Computed values

[DFT-PBE] Al, ε = +1% along [110], all other strain components zero: density of states within about 0.2 eV of the Fermi level = 0.387 states/eV per atom, mean Fermi velocity = 14.93 10⁵ m/s, Drude plasma energy (mean over directions) = 12.45 eV, resistivity times mean free path, ρλ (mean over directions) = 5.005 10⁻¹⁶ Ω m²; vs measured: unstrained Al (Fm-3m): plasma energy 12.5 eV (298 K, intraband Drude strength, optical), product of resistivity and mean free path 7.6 10⁻¹⁶ Ω m² (single crystal, by Fuchs' model, residual resistivity against thickness)
[DFT-PBEsol] ordered Hf0.5Ti1.5AlC (space group P3m1) (remark: without LO-TO splitting): highest zone-center phonon frequency = 650 cm-1